Simulation summary

| Compound | Space group | Case | Method | Remark | Result | experimental value |
|---|---|---|---|---|---|---|
| Mg3RuAu2 | P4/mmm | - | PBEsol | - | K0 106 GPa | - |
| MnCo2Se4 | C2/m | - | PBEsol | - | magnetic moment 0.33 μB per atom | - |
| AgF3 | C2/m | - | PBEsol+D3(BJ) | doubtful: a missing or small moment may come from starting with too little spin, or none | mean density of states in a window of roughly ±0.2 eV centred on EF 0.568 states/eV per atom | - |
| HgZnSeTe | Pmn21 | -1% uniaxial strain along [100] | HSE06 | doubtful | computed direct band gap 0.501 eV | - |
| KNaNb2Se6 | Cmm2 | - | GAM | doubtful: it relaxed to a cell whose proportions differ from the given one's by over 8% | atomic volume 29.2 Å3/atom | - |
| ordered Cs1.5Rb1.5Bi | P3m1 | (0001) in-plane biaxial strain of -0.8% | r2SCAN | - | computed direct band gap 0.380 eV | - |
| Mn6ZnSnN2 | P4/mmm | - | LDA | - | mean density of states in a window of roughly ±0.2 eV centred on EF 0.813 states/eV per atom; spin polarization near EF -16.18 %; max. atomic spin moment ms 0.827 Bohr magnetons | - |
| Y6RuO12 | R-3 | - | MACE-MPA-0 (machine-learned potential) | - | K0 137 GPa | - |
| Pd2B | Pnnm | under biaxial strain of +2.25% in the (001) plane, other dimensions fixed | SevenNet-l3i5 (machine-learned potential) | - | strain energy 14.17 meV atom⁻¹; average of the two in-plane principal stresses (tension taken as positive) 7.238 GPa | - |
| HfSn3S6Se2 | P3m1 | - | LDA | - | computed energy band gap 0.28 eV | - |
| Pd6Cu2B | Fm-3m | - | WC | - | mean density of states in a window of roughly ±0.2 eV centred on EF 0.627 states/eV per atom | - |
| AgCuCdSiTe4 | I-4 | - | PBEsol | doubtful: the gap is so narrow that the bands may be inverted | hole effective mass (harmonic mean over directions) 0.115 m0 | - |
| LaPdInGa2 | Imm2 | (100) in-plane biaxial strain of +4.5% | vdW-DF-C09 | - | mean density of states in a window of roughly ±0.2 eV centred on EF 0.591 states/eV per atom | - |
| Ta7Ag6 | R-3m | - | N12 | - | mean density of states in a window of roughly ±0.4 eV centred on EF 0.862 states/eV per atom | - |
| Zr2CoNi | Amm2 | uniaxial strain ∥ [001]: -2% | EAM (force field) | doubtful: it relaxed to a cell whose proportions differ from the given one's by over 8% | atomic volume 15.9 Å3/atom | - |
| ordered PbS0.5Te0.5 | C2/m | - | HSE06 | - | computed direct band gap 1.073 eV | - |
| Mo3Se4Te2 | P3m1 | external pressure of 3 GPa | HSE06+D3 | - | computed direct band gap 1.280 eV | - |
| MgLi2SiS2Se2 | C2 | - | PBEsol | - | mean distance between the lithium site and the 4 closest atoms 2.446 Å | - |
| KTaO2 | P63/mmc | - | MACE-MPA-0 (machine-learned potential) | - | K0 138 GPa | - |
| MnNi6In | P4/mmm | - | SevenNet-l3i5 (machine-learned potential) | - | elastic stiffness constant C44 91.62 GPa; νH 0.333; polycrystalline longitudinal elastic wave velocity vl 5.042 km s⁻¹; polycrystalline transverse sound velocity 2.525 km s⁻¹; elastic Debye temperature θD 369.6 K | - |
| Ti5AlC2 | P-6m2 | - | MVS | - | mean density of states in a window of roughly ±0.2 eV centred on EF 0.398 states/eV per atom | - |
| C4H8N3O4P | P1 | external pressure of 4.5 GPa | HSE06+D3 | - | atomic volume 8.0 Å3/atom | C4H8N3O4P (P1) at ambient pressure: volume = 9.61 Å³/atom (293 K, diffraction) |
| PtFePdNi | P2/m | - | SevenNet-0 (machine-learned potential) | - | K0 147 GPa | - |
| ZrMnGe | I4/mmm | - | PBEsol | - | a 3.751 Å; cell length c 13.55 Å; density ρ 7.623 g cm⁻³; mean nearest-neighbour distance 2.568 Å; shortest Zr nearest-neighbour distance 2.729 Å; first-shell Zr bond distance (max.) 2.949 Å | - |